Q: What does DFT-HSE06 give for cesium yttrium mercury selenide (CsYHgSe3) in Cmcm?
A: The a-axis length is 4.275 Å, the length of lattice vector b is 16.27 Å, the lattice constant c is 11.10 Å, the density ρ is 5.673 g/cm³, the mean distance to the closest neighbouring atom is 2.851 Å and the min. Cs–1NN distance is 3.683 Å.
Measurements on it find a = 4.223, b = 15.839, c = 10.997 Å (153 K, diffraction, on the paper's own axes) and a density of 5.954 g/cm³ (orthorhombic, single crystal, 153 K, calculated from X-ray cell).

Task: estimate the DFT-PBEsol result for RbO4Cl in P4_2/nmc (keeping the CsO4Cl lattice).
Answer: mean distance to the closest neighbouring atom 1.758 Å and mean Rb-site bond distance (CN = 12) 3.278 Å